Simulation summary

Within HSE, LaScO3 (R3c) (remark: doubtful: the cell and its end members may not have kept one structure) is found to have a ΔE$_{mix}$ vs. R$\bar{3}$c La$_{2}$O$_{3}$ and R$\bar{3}$c Sc$_{2}$O$_{3}$ of -66.08 meV per atom. monoclinic Ni2 Pd3 (C2/c) was studied in GGA-PBEsol (remark: without LO-TO splitting), where its ω$_{max}$(Γ) equals 263 1/cm. Zn substituting for Ni (ZnNi) in Heusler LiNi$_{2}$Ge (1 of 16 replaced) was studied in GGA-PBEsol, where its substitutional energy equals 0.6 eV. Within HSE, the (010) surface of Ag4SiSe4 (Cm) (13.2 Å film) is found to have a calculated VBM–CBM gap of 0.5 eV. Within DD-RSH-CAM, Bi substituting for Te (BiTe) in rhombohedral Cd2 Mg2 Se3 Te1 (R3m) (1 of 4 replaced) (remark: doubtful: a missing or small moment may come from starting with too little spin, or none) is found to have a calculated largest energy gap near the Fermi level of 0.346 eV, a total spin moment per cell of 0.000 μ_B and a largest atomic spin magnetic moment of 0.000 μ_B. A (100)-oriented surface of orthorhombic Al1 In5 (Cmmm) (10.1 Å thick layer) was studied in PET-OMat-S (machine-learned potential) (remark: doubtful: this method may have relaxed the cell to another structure than the given one), where its surface formation energy equals 0.3 J/m². tetragonal Na2 O4 P1 Tl1 (I$\bar{4}$2m) was studied in GGA-PBEsol, where its ΔH$_{f}$ equals -2.0 eV per atom. Within HSE, a neutral Zr-on-Ti antisite in Ba2ZrTiO6 (Fm-3m) (40-atom cell) is found to have a calculated largest energy gap near the Fermi level of 3.967 eV and a calculated energy separation between the highest filled and lowest empty states of 3.967 eV. As measured, undoped Ba2ZrTiO6 (alloy, Pm-3m) has a band gap of 3.3 eV (diffuse reflectance). The (10-10) surface of EuCdSn (P63mc) (12.7 Å film) was studied in HSE (remark: doubtful: it includes the strain energy of another functional's geometry), where its surface formation energy equals 1.1 J/m². A (010)-oriented surface of monoclinic Cu7 Pt5 (C2/m) (8.1 Å thick layer) was studied in PET-OMat-S (machine-learned potential), where its surface formation energy equals 1.7 J/m². Zr substituting for Ta (ZrTa) (site 3 of 3) in rhombohedral O6 Ta3 W1 (R3) (1 of 12 replaced) was studied in LDA (remark: doubtful: it includes the strain energy of another functional's geometry), where its substitutional energy equals -1.4 eV. Si substituting for As (SiAs) in a sheet of As1 Mn1 S4 (1 of 6 replaced) was studied in r²SCAN, where its cell length a equals 3.390 angstrom, its lattice parameter b equals 5.920 angstrom, its geometric thickness (center to center of the outermost atoms) equals 2.729 angstrom, its mean distance between the dopant and its 6 nearest neighbours equals 2.311 angstrom and its change in the in-plane area per atom equals -0.750 %.